Calculated properties

Q: What does r2SCAN+rVV10 give for tetragonal Rh3Ni3Ru2Al8 (P4mm, No. 99)?
A: The mean atomic volume is 13 A^3/atom.

Q: What does PET-OMAD-S (machine-learned potential) give for rhombohedral PbGeSe2 (R-3m, No. 166)?
A: The mean atomic volume is 25 A^3/atom.

Q: What does TM give for CsBr3 (R-3m)?
A: The mean atomic volume is 57 A^3/atom.

Q: What does DFT (r2SCAN) give for RbPtO6I (P-31m)?
A: The mean atomic volume is 18 A^3/atom.

Task: estimate the DFT-PBEsol result for tetragonal CaNb2In4 (I4/mmm, No. 139).
Answer: mean atomic volume 22 A^3/atom

Task: estimate the MS1 result for cubic Cd3PbS4 (Pm-3m, No. 221).
Answer: mean atomic volume 22 A^3/atom

Task: estimate the DFT (r2SCAN) result for tetragonal hafnium germanate (HfGeO4) (P-4m2, No. 115).
Answer: mean atomic volume 10 A^3/atom
As measured, HfGeO4 (I41/a) has a volume of 10.34 Å³/atom (diffraction).

Task: estimate the DFT (LDA) result for RbScS2 (P63/mmc).
Answer: mean atomic volume 23 A^3/atom
Experimentally, RbScS2 (R-3m) has a volume of 23.98 Å³/atom (293 K, diffraction).

Q: What does BEEF-vdW give for SrCaFeGeO6 (F-43m)?
A: The mean atomic volume is 11 A^3/atom.

Q: What does BEEF-vdW give for tetragonal ordered Ta2Se0.25S0.75 (I4mm, No. 107) (at p = 3 GPa)?
A: The mean atomic volume is 18 A^3/atom.

Task: estimate the MACE-MPA-0+D3(BJ) (machine-learned potential) result for ZrPtS4 (P2/m).
Answer: mean atomic volume 20 A^3/atom

Task: estimate the hybrid DFT (HSE06) result for PrAuAl3 (I4mm).
Answer: mean atomic volume 20 A^3/atom